Formula, Symmetry, Case, Theory, Remark, Theoretical band gap [eV], experiment
BaBiClO2, Cmcm, -, HSE06 hybrid DFT, -, 4.37, "band gap = 3.71 eV (powder, UV-vis diffuse reflectance)"
Sr5AuBi3, P63/mcm, -, HSE06 hybrid DFT, -, 0.00, -
chalcopyrite GaLiTe2, -, -, HSEsol, -, 2.46, band gap = 2.31 eV (chalcopyrite)
Br3InK, P-3, -, r2SCAN meta-GGA, -, 2.84, -
Fe2Cr3S6, R-3, -, GGA-PBE, -, 0.00, -
AcBrTe, Pnma, -, r²SCAN+D4, -, 1.44, -
KYS2, P63mc, -, HSE06 hybrid DFT, -, 3.43, "KYS2 (R-3m): optical gap = 4.01 eV (at room temperature, from photoluminescence excitation spectra, on an Eu-doped single crystal)"
Cd2GeSi3As4, P1, -, HSE06 hybrid DFT, -, 1.37, -
AlBaFeSe4, P-1, -, r²SCAN+rVV10, -, 1.32, -
Sr2Au9Cd8, R-3m, -, r2SCAN meta-GGA, -, 0.00, -
Ga2Ge2La, I4/mmm, spin polarisation off, r2SCAN meta-GGA, -, 0.00, -
MgSe4Zn3, I-42m, -, an optimally tuned hybrid with spin-orbit coupling, -, 3.24, -
alpha-SeSn, -, -, DD-RSH-CAM with spin-orbit coupling, -, 0.94, band gap = 0.9 eV (orthorhombic GeS type)
AlInTe2, I4/mcm, -, HSEsol, -, 0.07, -
perovskite O3ScY, -, -, an optimally tuned hybrid with spin-orbit coupling, -, 7.10, O3ScY (amorphous): band gap = 6.0 eV (film)
1T-CS2Ta2, -, -, HSE06 hybrid DFT, -, 0.00, -
KDy(CO3)2, C2/c, -, PBE0, 4f levels left out, 6.97, -
AlBaCa9Li, I-4m2, -, r2SCAN meta-GGA, -, 0.00, -
Ba5Bi2O11, Amm2, -, GW (G0W0 from HSE06), -, 3.87, -
K5NaS3, I-4m2, -, HSEsol, -, 3.26, -
CuI6InRb2, R3, -, HSE06 hybrid DFT, -, 1.57, -
AlSbI6, C2/m, -, r²SCAN+D4, -, 2.30, -
In2LiNaSn2, P-4m2, -, r2SCAN meta-GGA, -, 0.00, -
Zr4Bi3, I-43d, -, HSE06 hybrid DFT, -, 0.00, -